Calculations on B3 AlAs (-1.2% [110] uniaxial strain) with PBEsol yield a lowest optical phonon at the zone centre (negative if imaginary) of 355.0 cm⁻¹, a mean lattice thermal conductivity at 300 K of 71.81 W/(m K) and a mean lattice thermal conductivity at 300 K with a single isotope of each element of 71.81 W/(m K). Measurements on unstrained AlAs (F-43m) find a thermal conductivity of 98 W/(m K) (300 K). Calculations on Ca₂N in #166 (+1.5% (0001) biaxial strain) with PBEsol yield a lowest optical phonon at the zone centre (negative if imaginary) of 166.2 cm⁻¹. Calculations on ordered Mg₀.₅Zn₀.₅O in #160 (-0.75% (0001) biaxial strain) with PET-MAD-S 1.6 (machine-learned potential) yield a lowest optical phonon at the zone centre (negative if imaginary) of 117.9 cm⁻¹. With PET-OMAD-S (machine-learned potential), we obtain for WSi₃C₄ in #156 a lowest optical phonon at the zone centre (negative if imaginary) of 84.87 cm⁻¹.